Calculated properties

* AlB₂P₃ (#156): vdW-DF-cx calculated band gap 0.00 eV
* VRuO₄ (#65), lattice fixed to that of RuNbO₄: DFT (PBE) mean distance to the nearest neighbour 1.999 Å, mean distance from the V site to its 6 nearest neighbours 1.990 Å
* ZnCu₂Ni (#123), under uniaxial strain of +1.5% in the [001] direction: PET-OMAD-S (machine-learned potential) energy relative to the unstrained cell 0.956 meV/atom, uniaxial stress, positive in tension 1.804 GPa
* alpha-titanium: SevenNet-l3i5 (machine-learned potential) volume 17.4 Å³/atom [measured: volume = 17.64 Å³/atom (diffraction)]